DFT results

Within MACE-MPA-0 (machine-learned potential), trigonal In$_2$BP$_3$ (P3m1) is found to have a shear modulus (Hill average) of 19.38 GPa, a Young's modulus (Hill average) of 53.27 GPa, an elastic constant C11 of 86.41 GPa, an elastic constant C12 of 61.33 GPa, an elastic constant C13 of 50.33 GPa and an elastic constant C33 of 151.9 GPa.
α-Zr was studied in r²SCAN, where its density of states within about 0.2 eV of the Fermi level equals 0.849 states/eV per atom and its mean Fermi velocity equals 3.762 10⁵ m/s.
Within HSE06@PBE, hexagonal MoTe$_2$ (+2% (0001) biaxial strain, out-of-plane dimension fixed) is found to have a calculated smallest direct gap of 1.335 eV. Experiment gives unstrained MoTe2 (P63/mmc) a smallest direct gap of 1.03 eV (room-temperature photoluminescence).
Within PBEsol, monoclinic Ca$_2$TiPtO$_6$ (C2/m) (+1% equibiaxial strain in (010)) is found to have an energy relative to the unstrained cell of 2.403 meV/atom and a mean in-plane stress, positive in tension of 3.811 GPa.
Zr5SiN8 (F-43m) was studied in PBE, where its volume equals 12.8 Å³/atom.
A sheet of TiSnSe4 was studied in r²SCAN (remark: doubtful), where its density of states within about 0.2 eV of the Fermi level equals 0.179 states/eV per atom.
hexagonal Mg$_2$PtPb (P6$_3$/mmc) was studied in PET-OMat-S (machine-learned potential), where its elastic constant C11 equals 89.71 GPa, its elastic constant C12 equals 102.6 GPa, its elastic constant C13 equals 9.27 GPa, its elastic constant C33 equals 183.1 GPa and its elastic constant C44 equals 19.81 GPa.
Within WC, rhombohedral La$_5$AlO$_9$ (R3) is found to have a volume of 15.6 Å³/atom.